Simulation summary

BaCa2F6 (barium calcium fluoride) (space group P-3m1, no. 164) (-1.6% biaxial strain in the (0001) plane) was studied in PET-OMAD-S+D3(BJ) (machine-learned potential), where its volume equals 14.7 Å³ per atom.
Ta2AsP (space group P-6m2, no. 187) was studied in DFT (PBEsol), where its elastic constant C33 equals 414.3 GPa, its elastic constant C44 equals 204.4 GPa, its Drude plasma energy (mean over directions) equals 1.972 eV, its Drude plasma energy (in the basal plane) equals 1.688 eV, its Drude plasma energy (along c) equals 2.442 eV and its resistivity times mean free path, ρλ (mean over directions) equals 55.97 10⁻¹⁶ Ω m².
In3AlN3Sb (space group Pmm2) was studied in PET-OMAD-S (machine-learned potential) (remark: without LO-TO splitting), where its highest zone-center phonon equals 573 cm⁻¹.
Within DFT (PBE), SbMnO3 (space group I4mm, no. 107) is found to have a largest spin moment on one atom of 3.571 μB.
Within r2SCAN meta-GGA, VTiGe2Si2 (space group F222, no. 22) (remark: doubtful: it includes the strain energy of another functional's geometry) is found to have a formation energy of -0.32 eV per atom.
Within DFT-LDA, Au4VO4 (gold vanadium oxide) (space group I-42m, no. 121) (+3% uniaxial strain along [001]) is found to have a density of states within about 0.2 eV of the Fermi level of 0.380 states/eV per atom.
VPtNi (space group Pmmm) (+3% biaxial strain in the (001) plane, other dimensions held) was studied in WC, where its theoretical band gap equals 0.00 eV.
Within PBE+U, Eu4ZrZn15 (space group R-3m) is found to have a formation energy of -0.10 eV per atom.
Within DFT-LDA, a two-dimensional structure of ScSbSeTe2 (+1% uniaxial strain along a shortest lattice vector, other dimensions held) (remark: doubtful) is found to have an electron affinity of 5.32 eV.
Within PET-OMAD-S (machine-learned potential), GeSiO4 (space group P21/c, no. 14) (+1.5% uniaxial strain along [001]) is found to have an energy relative to the unstrained cell of 1.909 meV/atom and a uniaxial stress, positive in tension of 4.771 GPa.
Within PBE+U, Eu3La3Al22 intermetallic (space group Cm, no. 8) is found to have a formation energy of -0.32 eV per atom.
Within WC, BaPbTi2O6 (barium lead titanium oxide) (space group Fm-3m, no. 225) is found to have a theoretical band gap of 1.83 eV.
TiTa8AlC6 (titanium tantalum aluminum carbide) (space group P-6m2, no. 187) (-2% uniaxial strain along [11-20]) was studied in DFT (PBE), where its lattice constant c equals 24.80 Å, its density equals 12.77 g/cm³, its longest distance from Ti to its first shell of neighbours equals 3.128 Å and its mean transverse strain equals 0.530 %.
In experiments on GaP (F-43m), the band gap is 2.2 eV (p-type). Within HSE06@PBE, zinc-blende gallium(III) phosphide (space group F-43m, no. 216) (-2% biaxial strain in the (001) plane) is found to have a theoretical band gap of 2.09 eV.
Within DFT (PBEsol), GeSi2O6 (space group C222, no. 21) (+1% biaxial strain in the (100) plane) is found to have a longest distance from O to its first shell of neighbours of 1.735 Å and a strain normal to the (100) plane of -0.974 %.
TaNbN2 (tantalum niobium nitride) (space group Ama2, no. 40) (+1.6% biaxial strain in the (100) plane, other dimensions held) was studied in MACE-MPA-0 (machine-learned potential), where its energy relative to the unstrained cell equals 16.02 meV/atom and its mean in-plane stress, positive in tension equals 14.16 GPa.
Within DFT (PBE), α-aluminum orthophosphate (-2% biaxial strain in the (0001) plane) is found to have an electron effective mass of 0.51 electron masses.
NaAsF4 (space group R-3m, no. 166) was studied in DFT (PBE), where its theoretical band gap equals 3.89 eV.
Mn6SnBi intermetallic (space group P-6m2, no. 187) (-2% biaxial strain in the (11-20) plane) was studied in PET-OMat-S (machine-learned potential), where its energy relative to the unstrained cell equals 12.83 meV/atom and its mean in-plane stress, positive in tension equals -7.541 GPa.
Al4Se3S (space group P3m1, no. 156) was studied in PBE+D3(BJ), where its hole mass (harmonic mean over directions) equals 0.462 m_e, its shear modulus (Hill average) equals 18.79 GPa, its Young's modulus (Hill average) equals 47.03 GPa, its elastic constant C11 equals 97.06 GPa and its elastic constant C12 equals 25.75 GPa.
Co2OS (space group R3m, no. 160) was studied in PET-OMat-S (machine-learned potential) (remark: doubtful: it relaxed to a cell whose proportions differ from the given one's by over 8%), where its bulk modulus equals 115 GPa.
In2GaAlO6 (space group P-6m2) was studied in LAK, where its theoretical band gap equals 2.82 eV.
Experiment gives unstrained AuAl2 (Fm-3m) a volume of 18.00 Å³/atom (diffraction). purple plague (AuAl2) (space group Fm-3m) (-0.5% uniaxial strain along [111]) was studied in LAK, where its volume equals 18.3 Å³ per atom.
Mo3WS8 (space group Imm2) was studied in PBE+D3(BJ), where its lattice constant a equals 3.150 Å, its lattice constant b equals 24.16 Å, its lattice constant c equals 5.456 Å, its density equals 5.823 g/cm³, its mean distance to the nearest neighbour equals 2.400 Å and its shortest distance from W to its first shell of neighbours equals 2.399 Å.